* antifluorite Rb₂S (space group Fm-3m), -0.8% biaxial strain parallel to (001): GGA-PBEsol arithmetic mean of the Voigt and Reuss shear moduli 8.12 GPa, Young's modulus E in the Hill approximation 21.36 GPa, strain-induced change in total energy 1.049 meV/atom, avg. in-plane stress (+ = tension) -0.287 GPa, ν_VRH 0.315
* ordered Al₀.₇₅Ga₀.₂₅N (space group P-4m2): PET-OMAD-S (machine-learned potential) arithmetic mean of the Voigt and Reuss shear moduli 110.5 GPa, Young's modulus E in the Hill approximation 277.8 GPa, elastic tensor component C11 369.2 GPa, elastic tensor component C12 56.28 GPa, elastic tensor component C13 147.6 GPa, elastic tensor component C33 275.1 GPa
* BaS (space group Fm-3m), in the SrS lattice: GGA-PBE arithmetic mean of the Voigt and Reuss shear moduli 29.93 GPa, Young's modulus E in the Hill approximation 80.43 GPa, elastic tensor component C11 197.3 GPa, elastic tensor component C12 30.14 GPa, elastic tensor component C44 12.49 GPa
* ordered Cd₀.₅Zn₀.₅O (space group R3m): PET-OMAD-S (machine-learned potential) arithmetic mean of the Voigt and Reuss shear moduli 25.46 GPa, Young's modulus E in the Hill approximation 71.17 GPa, elastic tensor component C11 148.7 GPa, elastic tensor component C12 88.33 GPa, elastic tensor component C13 93.38 GPa, elastic tensor component C33 211.3 GPa
* InI (space group Cmcm), at 2 gigapascals: PET-OMAD-S (machine-learned potential) arithmetic mean of the Voigt and Reuss shear moduli 12.66 GPa, Young's modulus E in the Hill approximation 33.36 GPa, ν_VRH 0.318, aggregate compressional wave velocity VP 2.739 km/s, vt (polycrystal) 1.416 km/s, elastic Debye temperature θD 149.0 K
* ZnSiN₂ (space group R3m), +4.5% biaxial strain parallel to (11-20): GGA-PBEsol arithmetic mean of the Voigt and Reuss shear moduli 84.39 GPa, Young's modulus E in the Hill approximation 203.6 GPa, strain-induced change in total energy 43.65 meV/atom, avg. in-plane stress (+ = tension) 14.20 GPa, ν_VRH 0.206
* cubic BAs (space group F-43m): GGA-PBEsol arithmetic mean of the Voigt and Reuss shear moduli 128.1 GPa, Young's modulus E in the Hill approximation 294.9 GPa, elastic tensor component C11 277.1 GPa, elastic tensor component C12 72.85 GPa, elastic tensor component C44 148.9 GPa; vs experimental value: shear modulus = 128 GPa (cubic), Young's modulus = 388 GPa (cubic, single crystal), C11 = 285 GPa (cubic, single crystal, 298 K), C12 = 76 GPa (single crystal, 295 K, picosecond interferometry), C44 = 149 GPa (zinc blende, single crystal, 300 K, picosecond ultrasonics with literature bulk modulus)
* BeTe (space group F-43m), at 4 gigapascals: LDA arithmetic mean of the Voigt and Reuss shear moduli 46.55 GPa, Young's modulus E in the Hill approximation 117.0 GPa, elastic tensor component C11 124.4 GPa, elastic tensor component C12 57.99 GPa, elastic tensor component C44 58.37 GPa; vs experimental value: BeTe (F-43m): C11 = 89 GPa (film, Raman frequencies of folded acoustic phonons)
* InB₃N₄ (space group P-43m): PET-OMAD-S (machine-learned potential) arithmetic mean of the Voigt and Reuss shear moduli 156.6 GPa, Young's modulus E in the Hill approximation 393.5 GPa, maximum phonon frequency at Γ (simulation cell) 991.9 cm⁻¹, mixing enthalpy with respect to F-43m BN and F-43m InN 700.6 meV/atom, ν_VRH 0.257, theoretical Vickers hardness (Hv, empirical model) 23.64 GPa
* B₃N₂P (space group I-4m2), -2% biaxial strain parallel to (100): GGA-PBEsol arithmetic mean of the Voigt and Reuss shear moduli 266.8 GPa, Young's modulus E in the Hill approximation 621.8 GPa, strain-induced change in total energy 13.93 meV/atom, avg. in-plane stress (+ = tension) -15.08 GPa, ν_VRH 0.165
* NbP₂ (space group C2/m): GGA-PBEsol arithmetic mean of the Voigt and Reuss shear moduli 110.0 GPa, Young's modulus E in the Hill approximation 270.5 GPa, maximum phonon frequency at Γ (simulation cell) 436.8 cm⁻¹, ν_VRH 0.229, aggregate compressional wave velocity VP 7.551 km/s, vt (polycrystal) 4.475 km/s
* MgGeP₂ (space group I-42d): PET-OMAD-S (machine-learned potential) arithmetic mean of the Voigt and Reuss shear moduli 29.96 GPa, Young's modulus E in the Hill approximation 78.26 GPa, elastic tensor component C11 101.4 GPa, elastic tensor component C12 53.02 GPa, elastic tensor component C13 54.43 GPa, elastic tensor component C33 81.60 GPa
* ScAlGaN₃ (space group P3m1): PET-OMAD-S (machine-learned potential) arithmetic mean of the Voigt and Reuss shear moduli 141.2 GPa, Young's modulus E in the Hill approximation 350.4 GPa, elastic tensor component C11 453.8 GPa, elastic tensor component C12 130.7 GPa, elastic tensor component C13 91.61 GPa, elastic tensor component C33 490.2 GPa
* ordered Si₀.₅Sn₀.₅ (space group P-6m2): PET-OMAD-S (machine-learned potential) arithmetic mean of the Voigt and Reuss shear moduli 29.71 GPa, Young's modulus E in the Hill approximation 75.97 GPa, elastic tensor component C11 98.03 GPa, elastic tensor component C12 43.09 GPa, elastic tensor component C13 28.14 GPa, elastic tensor component C33 119.2 GPa
* Ti₃Ni₂ (space group P-3m1): r²SCAN (remark: doubtful) arithmetic mean of the Voigt and Reuss shear moduli 38.24 GPa, Young's modulus E in the Hill approximation 104.9 GPa, elastic tensor component C11 197.4 GPa, elastic tensor component C12 113.4 GPa, elastic tensor component C13 106.6 GPa, elastic tensor component C33 185.0 GPa
* CaCl2 (space group Fm-3m): PET-OMAD-S+D3(BJ) (machine-learned potential) arithmetic mean of the Voigt and Reuss shear moduli 15.48 GPa, Young's modulus E in the Hill approximation 41.70 GPa, elastic tensor component C11 97.87 GPa, elastic tensor component C12 19.19 GPa, elastic tensor component C44 7.31 GPa, ν_VRH 0.347
* hexagonal NiSe (space group P6₃/mmc): MACE-MPA-0 (machine-learned potential) arithmetic mean of the Voigt and Reuss shear moduli 22.06 GPa, Young's modulus E in the Hill approximation 62.14 GPa, elastic tensor component C11 137.6 GPa, elastic tensor component C12 105.3 GPa, elastic tensor component C13 87.11 GPa, elastic tensor component C33 182.1 GPa
* RuNiGe₂ (space group P4/mmm): PET-OMat-S (machine-learned potential) arithmetic mean of the Voigt and Reuss shear moduli 32.86 GPa, Young's modulus E in the Hill approximation 92.39 GPa, elastic tensor component C11 230.7 GPa, elastic tensor component C12 117.2 GPa, elastic tensor component C13 139.4 GPa, elastic tensor component C33 218.8 GPa
* CuAgIn₂Te₄ (space group I-4): GGA-PBEsol arithmetic mean of the Voigt and Reuss shear moduli 17.25 GPa, Young's modulus E in the Hill approximation 46.16 GPa, maximum phonon frequency at Γ (simulation cell) 172.1 cm⁻¹, mixing enthalpy with respect to I-42d CuInTe₂ and I-42d AgInTe₂ 2.269 meV/atom, ν_VRH 0.338, aggregate compressional wave velocity VP 3.412 km/s
* β-Mg₂Si, ε_[001] = -3%, uniaxial: GGA-PBEsol arithmetic mean of the Voigt and Reuss shear moduli 45.38 GPa, Young's modulus E in the Hill approximation 109.0 GPa, strain-induced change in total energy 6.975 meV/atom, tension-positive uniaxial stress -3.396 GPa, ν_VRH 0.201, aggregate compressional wave velocity VP 7.676 km/s; vs experimental value: unstrained Mg2Si (Fm-3m): shear modulus = 47.6 GPa (single crystal, isotropic average of measured single-crystal elastic constants), Young's modulus = 117.7 GPa, Poisson's ratio = 0.18
* SnSi3 (space group P3m1), -2% biaxial strain in the (0001) plane: GGA-PBEsol arithmetic mean of the Voigt and Reuss shear moduli 38.23 GPa, Young's modulus E in the Hill approximation 99.58 GPa, elastic tensor component C11 134.8 GPa, elastic tensor component C12 70.43 GPa, elastic tensor component C13 41.89 GPa, elastic tensor component C33 177.9 GPa
* Ga3As2Sb (space group I-4m2): PET-OMAD-S (machine-learned potential) arithmetic mean of the Voigt and Reuss shear moduli 33.76 GPa, Young's modulus E in the Hill approximation 84.57 GPa, elastic tensor component C11 107.9 GPa, elastic tensor component C12 22.08 GPa, elastic tensor component C13 41.92 GPa, elastic tensor component C33 85.33 GPa
* MoTa₂C₃ (space group P-3m1): PET-OMat-S (machine-learned potential) arithmetic mean of the Voigt and Reuss shear moduli 169.2 GPa, Young's modulus E in the Hill approximation 430.4 GPa, elastic tensor component C11 524.3 GPa, elastic tensor component C12 186.3 GPa, elastic tensor component C13 232.5 GPa, elastic tensor component C33 480.9 GPa
* ordered Sc₀.₅In₀.₅N (space group P4/mmm): PET-OMat-S (machine-learned potential) arithmetic mean of the Voigt and Reuss shear moduli 111.2 GPa, Young's modulus E in the Hill approximation 275.9 GPa, elastic tensor component C11 356.8 GPa, elastic tensor component C12 66.42 GPa, elastic tensor component C13 119.5 GPa, elastic tensor component C33 271.6 GPa